DFT (r2SCAN) predicts that skutterudite RhSb3 has an interband imaginary permittivity ε″ at 3 eV of 25 and an interband imaginary permittivity ε″ at 5 eV of 8.3.

hybrid DFT (HSE06) predicts that Li4PbRhO6 [C2, monoclinic] has a calculated direct gap E_g^dir of 1.59 eV.

DFT (r2SCAN) predicts that CaY3Pd4 [P4/mmm, tetragonal] has a ρλ along the worst axis of 11.4 ×10⁻¹⁶ Ω m².

DFT (r2SCAN) predicts that Ta2RhB2 [P4/mbm, tetragonal] has a B-site V_zz of -0.29 ×10²¹ V/m², an EFG asymmetry parameter η at the B site of 0.26, a modulus of the boron nuclear quadrupole coupling e²Qq/h of 0.281 MHz and a highest zero-field quadrupole resonance frequency of the B nuclei of 0.142 MHz.

DFT (r2SCAN) gives Pt12ZnGa3 [P4/mmm] a lightness in the CIE L*a*b* color space of 84, a CIELAB a* (+ red, − green) of -3, a CIE 1976 b* coordinate of -1 and a colour coordinate C* (CIELAB) of 3.

r2SCAN+rVV10 shifted to the HSE06 gap gives Cs2Au2ZrTe4 [C222, orthorhombic] a RI at 589 nm (along a) of 3.24, a RI at 589 nm (along b) of 3.14 and a refractive index at 589 nm for light polarized along c of 3.20.

DFT (r2SCAN) predicts that ordered YCu2In0.5Ga1.5 [P-4m2, tetragonal] has a shear modulus G of 40.3 GPa, an elastic modulus of 107 GPa, a negative ratio of transverse to axial strain of 0.32, a ρ of 7.14 g/cm3, a bulk modulus of 100 GPa and a universal anisotropy index A^U of 0.14.

DFT (r2SCAN) gives SrLa3Co8P8 [P4/mmm] a magnetic moment of 0.3 μB per atom.

hybrid DFT (HSE06) predicts that Nd2AlO3N [I4mm, tetragonal] (remark: 4f levels left out) has a calculated direct gap E_g^dir of 2.08 eV.

r2SCAN+rVV10 gives CH3N4NaO2 [P21/c, monoclinic] a number of electrons in occupied 2p states per C atom of 1.9, a barycentre of the filled part of the C 2p band referenced to the valence band edge E_v of -6.57 eV, a number of electrons in occupied 2p states per O atom of 4.9, a barycentre of the filled part of the O 2p band referenced to the valence band edge E_v of -3.66 eV, a number of electrons in occupied 2p states per N atom of 3.4 and a barycentre of the filled part of the N 2p band referenced to the valence band edge E_v of -4.92 eV.

r2SCAN shifted to the HSE06 gap predicts that BaMg2F7 [Cmmm, orthorhombic] has a static refractive index n(0) of 1.81, an electronic part of the relative permittivity (ε_el) of 3.27, a n(589 nm) of 2.13, a birefringence in the long-wavelength limit of 0.509, a birefringence Δn at 589 nm of 1.632 and a direct absorption onset at α = 1 μm⁻¹ of 1.85 eV.

r2SCAN shifted to the HSE06 gap predicts that SrTa2O6 [C2/m, monoclinic] has a RI at 589 nm (along b) of 1.88, a n at 589 nm along the indicatrix axis 12° from the crystallographic c axis of 1.90 and a n (λ = 589 nm, E at 37° to a) of 2.02.

DFT (r2SCAN) predicts that Sc4SnC2Sb [P-6m2, hexagonal] has a stiffness matrix element C11 of 197 GPa, a stiffness matrix element C12 of 64.0 GPa, a stiffness matrix element C13 of 52.7 GPa, a stiffness matrix element C33 of 197 GPa and a stiffness matrix element C44 of 60.4 GPa.

r2SCAN+rVV10 gives C15H17N3O [P-1, triclinic] a mean atomic volume of 9 Å3/atom.

DFT (r2SCAN) predicts that NiSn2 [Cmce, orthorhombic] has a mean atoms-in-molecules (AIM) basin volume for Ni of 14.5 Å^3 and a mean atoms-in-molecules (AIM) basin volume for Sn of 22.0 Å^3.

DFT (r2SCAN) gives AcMg2H7 [P41212, tetragonal] an energy above hull (E_hull) of 4 meV per atom, an E_coh of 2.75 eV/atom, a ρ of 4.58 g/cm3 and a formation energy with SOC of -0.424 eV/atom.

r2SCAN+rVV10 predicts that Cm2(C2O4)3·6H2O [P-1, triclinic] has a ΔE_f of -1.5 eV/atom.

DFT (r2SCAN) gives Ag2InAl2 [P4/mbm, tetragonal] an average net Bader charge per Ag atom of -0.75 e, an average net Bader charge per In atom of 0.19 e and an average net Bader charge per Al atom of 0.66 e.

r2SCAN shifted to the HSE06 gap predicts that Cs4GeO4 [P-1, triclinic] has a static refractive index n(0) of 1.74, an electronic part of the relative permittivity (ε_el) of 3.02, a n(589 nm) of 1.77, a birefringence in the long-wavelength limit of 0.016, a birefringence Δn at 589 nm of 0.019 and an Abbe number V_d of 35.

DFT (r2SCAN) gives YIn2 [Imma, orthorhombic] an interband imaginary permittivity ε″ at 3 eV of 16 and an interband imaginary permittivity ε″ at 5 eV of 7.2.

DFT (r2SCAN) predicts that Sc2Au7Zn12 [P-3, trigonal] has a mean atomic volume of 17 Å3/atom.

r2SCAN+U+rVV10 predicts that CsTlCo2Cl8 [P-1, triclinic] has a d_NN(Co–Cl) of 2.18 Å, a d_NN(Tl–Cl) of 3.14 Å and a d_NN(Cs–Cl) of 3.52 Å.

DFT (r2SCAN) gives HfMn3B2 [P6/mmm] a μ_Hf of -0.30 Bohr magnetons, a μ_Mn of 2.05 Bohr magnetons and a μ_B of -0.16 Bohr magnetons.

DFT (r2SCAN) gives Co5ZnGe3 [P63/mcm, hexagonal] a ΔE_f of 0.0 eV/atom.

DFT (r2SCAN) gives LaPt2Zn2 [I4/mmm, tetragonal] a density of states at the Fermi level with spin-orbit coupling of 0.41 per eV per atom and an E_coh (SOC) of 4.29 eV/atom.

r2SCAN+rVV10 predicts that PuSeBr [Pmmn, orthorhombic] has a magnetic moment of 0.0 μB per atom.

DFT (r2SCAN) gives Ba2AuZn2 [C2/m] a stiffness matrix element C46 of -1.0 GPa.

DFT (r2SCAN) predicts that Ti5In [P-62m, hexagonal] has a magnetic moment of 0.0 μB per atom.

r2SCAN+rVV10 gives Zn2SnSb2 [I4cm, tetragonal] an interband imaginary permittivity ε″ at 0.5 eV of 57, an interband imaginary permittivity ε″ at 0.75 eV of 41, an interband imaginary permittivity ε″ at 1 eV of 29, an interband imaginary permittivity ε″ at 1.25 eV of 23, an interband imaginary permittivity ε″ at 1.5 eV of 24 and an interband imaginary permittivity ε″ at 2 eV of 34.

DFT (r2SCAN) gives Ca3Mg3Zn2 [P-62m, hexagonal] a real part of the dielectric function at 633 nm of -15 and an optical dielectric constant (imaginary part, 633 nm) of 8.1.

DFT (r2SCAN) gives Ba4Pd3Au [Pmm2, orthorhombic] an interband imaginary permittivity ε″ at 0.5 eV of 25, an interband imaginary permittivity ε″ at 0.75 eV of 15, an interband imaginary permittivity ε″ at 1 eV of 16, an interband imaginary permittivity ε″ at 1.25 eV of 15, an interband imaginary permittivity ε″ at 1.5 eV of 15 and an interband imaginary permittivity ε″ at 2 eV of 12.

Measurements on Cu2ZnGeS4 (Pmn21) find a smallest direct gap of 2.38 eV (300 K, electrolyte electroreflectance) and a band gap of 2.2 eV (orthorhombic). hybrid DFT (HSE06) predicts that orthorhombic Cu2ZnGeS4 has a calculated direct gap E_g^dir of 1.78 eV and a calculated E_gap with SO coupling of 1.77 eV.